First-principles data

Crystal	Symmetry	System	Functional	Result	experimental value
LiAlSi	P4/nmm	Cd substituting for Al, 12.5% Cd	r2SCAN meta-GGA	a-axis length 4.002 Å; lattice parameter c 6.749 Å; ⟨d⟩ from the doped site to its 12 NNs 2.877 Å; volumetric strain based on volume per atom 1.370 %	-
rhombohedral ordered YSc0.5In0.5N2	R-3m, no. 166	-	DFT (PBEsol)	a-axis length 3.354 Å; lattice parameter c 32.17 Å; density 6.255 g/cm3; mean NN distance 2.339 Å; shortest nearest-neighbor distance 2.313 Å	-
RbLuOS	R3m	I substituting for S, 1 in 7	DFT (PBE)	a-axis length 3.705 Å; ⟨d⟩ from the doped site to its 3 NNs 3.046 Å	-
tetragonal RhPt	P4/mmm, no. 123	-	DFT (PBE)	a-axis length 2.762 Å; lattice parameter c 3.888 Å	-
trigonal ordered Hg0.5Zn0.5S	P3m1, no. 156	-	DFT-LDA	a-axis length 3.911 Å; lattice parameter c 26.07 Å	-
rhombohedral Al2NP	R3m, no. 160	sulfur incorporated on the phosphorus sublattice (SP), under -1.5% of biaxial strain in the (0001) plane (on the ordered crystal's own axes), 1 in 7	DFT (PBEsol)	a-axis length 3.394 Å; lattice parameter c 17.51 Å; ⟨d⟩ from the doped site to its 4 NNs 2.293 Å; volumetric strain based on volume per atom -0.421 %	-
CeP	Fm-3m	O substituting for P, 1 in 16	DFT (PBEsol)	a-axis length 5.668 Å; ⟨d⟩ from the doped site to its 6 NNs 2.703 Å; volumetric strain based on volume per atom -2.270 %	-
trigonal magnesium germanium nitride	P3m1, no. 156	under +1.6% of biaxial strain in the (0001) plane (on the ordered crystal's own axes)	DFT (PBEsol)	a-axis length 3.260 Å; lattice parameter c 5.327 Å	-
tetragonal TaW3Si8	P4/mmm, no. 123	niobium incorporated on the tungsten sublattice (NbW) (site 2 of 2), 1 in 6	r2SCAN meta-GGA	a-axis length 4.573 Å; lattice parameter c 7.932 Å; ⟨d⟩ from the doped site to its 10 NNs 2.666 Å; volumetric strain based on volume per atom 1.071 %	-
wurtzite indium antimonide	-	tellurium incorporated on the antimony sublattice (TeSb), 5.56% Te	DFT (PBE)	a-axis length 4.723 Å; lattice parameter c 7.648 Å; ⟨d⟩ from the doped site to its 4 NNs 2.994 Å; volumetric strain based on volume per atom 1.111 %	-
orthorhombic ordered Ta0.5Nb0.5P	Imm2, no. 44	tungsten incorporated on the tantalum sublattice (WTa), 1 in 9	DFT (PBEsol)	a-axis length 3.300 Å; b-axis length 3.306 Å; lattice parameter c 11.30 Å; ⟨d⟩ from the doped site to its 6 NNs 2.490 Å; volumetric strain based on volume per atom -0.433 %	-
4H-tin diselenide	-	bismuth incorporated on the tin sublattice (BiSn), under -3% of biaxial strain in the (0001) plane, 1 in 8	PBE+D3(BJ)	a-axis length 3.724 Å; lattice parameter c 12.34 Å; ⟨d⟩ from the doped site to its 6 NNs 2.810 Å; volumetric strain based on volume per atom 0.019 %	-
trigonal HfSSe	P3m1, no. 156	arsenic incorporated on the selenium sublattice (AsSe) (site 2 of 4), 8.33% As	PBE+D3(BJ)	a-axis length 3.645 Å; lattice parameter c 23.55 Å; ⟨d⟩ from the doped site to its 3 NNs 2.650 Å; volumetric strain based on volume per atom -1.280 %	-
tetragonal Sr2CuO2I2	I4/mmm, no. 139	-	PBE+D3(BJ)	a-axis length 4.036 Å; lattice parameter c 19.54 Å; density 5.475 g/cm3; mean NN distance 2.563 Å; average layer-to-layer distance 9.768 Å	a = 4.03 Å (powder)
tetragonal LaFe2Si2	I4/mmm, no. 139	-	DFT (PBE)	a-axis length 4.061 Å; lattice parameter c 9.952 Å; density 6.207 g/cm3; mean NN distance 2.474 Å; shortest nearest-neighbor distance 2.291 Å	a = 4.042, c = 10.14 Å (X-ray diffraction)
orthorhombic PtCuAsS2	Cmc2_1, no. 36	nickel incorporated on the platinum sublattice (NiPt), 1 in 6	DFT (PBEsol)	a-axis length 3.728 Å; b-axis length 15.62 Å; lattice parameter c 5.805 Å; ⟨d⟩ from the doped site to its 6 NNs 2.352 Å; volumetric strain based on volume per atom -1.405 %	-
monoclinic yttrium niobate	P2/c, no. 13	-	DFT (PBEsol)	a-axis length 5.090 Å; b-axis length 5.395 Å; lattice parameter c 5.281 Å	-
monoclinic ordered In0.8Al0.2P0.6Sb0.4	Cm, no. 8	-	DFT (PBEsol)	a-axis length 7.420 Å; b-axis length 4.284 Å; lattice parameter c 17.68 Å	-
trigonal Pb3S2Se	P-3m1, no. 164	-	DFT (PBEsol)	a-axis length 4.215 Å; lattice parameter c 20.67 Å	-
rhombohedral CuZnO2	R3m, no. 160	-	r2SCAN meta-GGA	a-axis length 3.195 Å; lattice parameter c 15.70 Å	-
monoclinic VCr2Se2Te4	C2/m, no. 12	-	rVV10	a-axis length 13.88 Å; b-axis length 3.729 Å; lattice parameter c 9.027 Å; density 6.123 g/cm3; mean NN distance 2.602 Å; lattice parameter β (conventional cell) 107.1 degrees	-
alpha-germanium nitride	-	oxygen incorporated on the nitrogen sublattice (ON) (site 4 of 4), 1 in 16	DFT (PBE)	a-axis length 8.345 Å; lattice parameter c 6.067 Å; ⟨d⟩ from the doped site to its 3 NNs 1.945 Å; volumetric strain based on volume per atom 2.282 %	-
hexagonal Ag3In	P-6m2, no. 187	gold incorporated on the silver sublattice (AuAg) (next to 9 Ag and 3 In), 16.7% Au	DFT (PBE)	a-axis length 3.085 Å; lattice parameter c 9.443 Å; ⟨d⟩ from the doped site to its 12 NNs 3.013 Å; volumetric strain based on volume per atom -0.109 %	-
trigonal ordered In0.5Ga0.5S	P-3m1, no. 164	zinc incorporated on the gallium sublattice (ZnGa), under +0.75% of biaxial strain in the (0001) plane, 25% Zn	PBE+D3(BJ)	a-axis length 3.751 Å; lattice parameter c 15.56 Å; ⟨d⟩ from the doped site to its 4 NNs 2.349 Å; volumetric strain based on volume per atom -1.536 %	-
trigonal Cd2ZnS2Se	P3m1, no. 156	arsenic incorporated on the sulfur sublattice (AsS) (next to 3 Cd and 1 Zn), 12.5% As	DFT (PBE)	a-axis length 4.135 Å; lattice parameter c 10.27 Å; ⟨d⟩ from the doped site to its 4 NNs 2.560 Å; volumetric strain based on volume per atom 1.057 %	-
trigonal ordered ZnS0.5Se0.5	P3m1, no. 156	cadmium incorporated on the zinc sublattice (CdZn) (next to 3 S and 1 Se), 1 in 18	DFT (PBEsol)	a-axis length 3.897 Å; lattice parameter c 6.400 Å; ⟨d⟩ from the doped site to its 4 NNs 2.534 Å; volumetric strain based on volume per atom 1.390 %	-
Ge2SiN4	Cc	-	DFT (PBEsol)	a-axis length 6.755 Å; b-axis length 9.487 Å; lattice parameter c 5.810 Å	-
tetragonal ordered In0.25Ga0.75Sb	P-4m2, no. 115	-	r2SCAN meta-GGA	a-axis length 4.411 Å; lattice parameter c 12.49 Å	-
In5AlN6	P3m1	Si substituting for N (site 1 of 6), 1 in 18	r2SCAN meta-GGA	a-axis length 3.497 Å; lattice parameter c 17.30 Å; ⟨d⟩ from the doped site to its 4 NNs 2.475 Å; volumetric strain based on volume per atom 3.511 %	-
rhombohedral Hf2Ti2C3N	R3m, no. 160	boron incorporated on the carbon sublattice (BC) (site 2 of 3), 16.7% B	DFT (PBEsol)	a-axis length 3.145 Å; lattice parameter c 31.03 Å; ⟨d⟩ from the doped site to its 6 NNs 2.309 Å; volumetric strain based on volume per atom 1.363 %	-
CoAg	P-6m2	-	DFT (PBE)	a-axis length 2.714 Å; lattice parameter c 4.583 Å; density 9.475 g/cm3; mean NN distance 2.714 Å; shortest nearest-neighbor distance 2.714 Å	-
trigonal Sn2CSi	P3m1, no. 156	-	DFT (PBE)	a-axis length 3.913 Å; lattice parameter c 6.601 Å	-